Simulation summary

orthorhombic ScTiN2 [Pmmn], uniaxial strain ∥ [010]: +2% / PET-MAD-S 1.6 (machine-learned potential) / cell volume per atom: 10.5 Å³ per atom
orthorhombic InGa3Sb4 [Amm2] / GGA-PBEsol / cell volume per atom: 30.1 Å³ per atom
rhombohedral InGaCdO4 [R3m] / GGA-PBE / cell volume per atom: 13.2 Å³ per atom
tetragonal NbZr2SiO8 [P-4m2] / GGA-PBE / cell volume per atom: 10.9 Å³ per atom
trigonal Ga6N5P [P3m1] / r²SCAN / cell volume per atom: 12.7 Å³ per atom
orthorhombic SnSi7 [Amm2], biaxially strained by -1% in the (001) plane / CHGNet 0.3.0 (machine-learned potential) / cell volume per atom: 22.1 Å³ per atom
ScGaN2 [P4/mmm] / GGA-PBE / cell volume per atom: 10.8 Å³ per atom
Nd2CrAl3 [P63/mmc] / GGA-PBE / cell volume per atom: 22.9 Å³ per atom
trigonal In5AlP3As3 [P3m1] / PET-OMAD-S (machine-learned potential) / cell volume per atom: 25.9 Å³ per atom
monoclinic SnSiO4 [C2] / PET-OMat-S+D3(BJ) (machine-learned potential) / cell volume per atom: 17.6 Å³ per atom
tetragonal Hg2ZnSeTe2 [I-4m2] / GGA-PBE / cell volume per atom: 32.3 Å³ per atom
α-elemental boron [R-3m] / r²SCAN / cell volume per atom: 7.2 Å³ per atom; vs measured: volume 7.32 Å³/atom (diffraction)
t-zirconium oxide, biaxially strained by +3% in the (001) plane / r²SCAN+SOC / cell volume per atom: 11.9 Å³ per atom; vs measured: unstrained ZrO2 (P42/nmc): volume 11.13 Å³/atom (diffraction)
orthorhombic Tl6SiGeF14 [Cmmm], under an applied pressure of 1.5 GPa / SevenNet-0 (machine-learned potential) / cell volume per atom: 17.0 Å³ per atom
In5Al2P2As5 [R3m] / GGA-PBEsol / cell volume per atom: 25.8 Å³ per atom
hexagonal Pb2CGe [P-6m2] / LDA / cell volume per atom: 23.7 Å³ per atom
ScYLu2O6 [R32] / PET-OMat-S (machine-learned potential) / cell volume per atom: 13.7 Å³ per atom
orthorhombic K2BiSbF12 [Cmmm], uniaxial strain ∥ [100]: +3% / PET-OMAD-S (machine-learned potential) / cell volume per atom: 17.9 Å³ per atom
rhombohedral CoMo [R-3m] / GGA-PBEsol (remark: not the ground state) / cell volume per atom: 12.8 Å³ per atom
rhombohedral manganese monosulfide [R-3m], biaxially strained by +2.4% in the (0001) plane / GGA-PBEsol / cell volume per atom: 16.4 Å³ per atom; vs measured: unstrained MnS (F-43m): volume 21.95 Å³/atom (diffraction)
TiZrGe [Cmcm] / GGA-PBEsol / cell volume per atom: 17.9 Å³ per atom
tetragonal Ni2InBi [P4mm], under an applied pressure of 4 GPa / r²SCAN / cell volume per atom: 17.1 Å³ per atom
Hf2TiMoSi4 [Pmmm] / PET-OMAD-S (machine-learned potential) / cell volume per atom: 15.6 Å³ per atom
rhombohedral Zn5STe4 [R3m] / Stillinger-Weber (force field) / cell volume per atom: 26.5 Å³ per atom